First-principles data

- CoAs in Pnma: DFT (r2SCAN) V/N 13 A^3/atom; vs measured: volume 13.52 Å³/atom (diffraction)